First-principles data

r2SCAN+rVV10 predicts that BaAuIn3 (I4mm) has an E_form of -0.6 eV/atom. rVV10 predicts that Rh3P3I5F (P31m) has a lowest optical phonon frequency at Γ (imaginary shown as negative) of 41.01 1/cm. MS-PBEl gives Hf2AlSi2 (Immm) an E_form of -0.6 eV/atom. MS1 predicts that LaPdSi (I41md) has an atomic volume of 22 Å^3/atom. r²SCAN predicts that Co2Sn2Ge (P-3m1) (at the lattice parameters of Co2Al2Ge) has a calculated band gap of 0.0 eV. HSE06 gives ScIrRhGa (I-4m2) an atomic volume of 15 Å^3/atom. Measurements on KN3 (I4/mcm) find a highest zone-centre phonon of 2002 cm⁻¹ (infrared). GGA-PBEsol predicts that KN3 (P4/mmm) (remark: without LO-TO splitting) has a highest phonon wavenumber at q = 0 (without LO–TO splitting) of 2141 1/cm. HSE06 gives Cu2SiSe3 (Imm2) (remark: doubtful) a calculated band gap of 0.6 eV. GGA-PBEsol gives LiCu3TiS4 (P-43m) an atomic volume of 18 Å^3/atom. GGA-PBEsol gives Sc2S2Te (Immm) a lowest optical phonon frequency at Γ (imaginary shown as negative) of 48.92 1/cm. TM gives ScMn2Si2 (I4/mmm) an E_form of -0.7 eV/atom. r²SCAN predicts that BaCu2VS4 (I222) has an electronic DOS in a window of about ±0.4 eV centered on the Fermi energy of 0.224 states/eV per atom, a DOS spin polarization near E_F of 86.41 %, a maximum phonon frequency at Γ (simulation cell) of 427.3 1/cm and a largest on-site spin moment of 1.011 μ_B. rVV10 predicts that ZrMoS4 (Pmmn) (+3.6% uniaxial strain along [100], other dimensions held) has a lowest optical phonon frequency at Γ (imaginary shown as negative) of 22.73 1/cm. SevenNet-0 (machine-learned potential) predicts that PdAg (P-6m2) has an atomic volume of 17 Å^3/atom. optB88-vdW gives Sr3SnSe4 (Cmmm) an average electron effective mass of 0.30 m₀. PET-OMAD-S (machine-learned potential) gives La3Sn (Pm-3m) a bulk modulus K of 47 GPa. HSE06 gives Cs3SO4F (P-43m) a calculated minimum direct band gap of 6.155 eV. GGA-PBEsol predicts that MgBe3O4 (Cm) (remark: doubtful) has a hole conductivity effective mass (directional harmonic mean) of 1.642 m₀. r²SCAN gives Mg2AlBiO6 (R3) a lowest optical phonon frequency at Γ (imaginary shown as negative) of 200.0 1/cm, a direction-averaged optical dielectric constant of 4.239, a static refractive index n(0) averaged over directions of 2.059 and an optical birefringence (extraordinary minus ordinary) of 0.022. r²SCAN predicts that Mg5SSe4 (R3m) has a theoretical density of 3.052 g/cm3, a nearest-neighbor distance averaged over all atoms of 2.534 Å, a lattice parameter a of 4.163 Å, a c of 51.04 Å and a mean distance between the magnesium site and the 4 closest atoms of 2.551 Å. GGA-PBEsol gives ordered Rb0.8Li0.2I (R-3m) (remark: without LO-TO splitting) a highest phonon wavenumber at q = 0 (without LO–TO splitting) of 210 1/cm. MS-PBEl predicts that ordered PbSi0.5Ge1.5 (P3m1) has an E_form of 0.3 eV/atom. PET-OMAD-S (machine-learned potential) predicts that KBaSb (P63/mmc) has a bulk modulus K of 23 GPa. HSE06 predicts that ordered Sr0.25Ca0.75Ge (Cm) (+1% strain applied along the [100] axis) has an atomic volume of 26 Å^3/atom.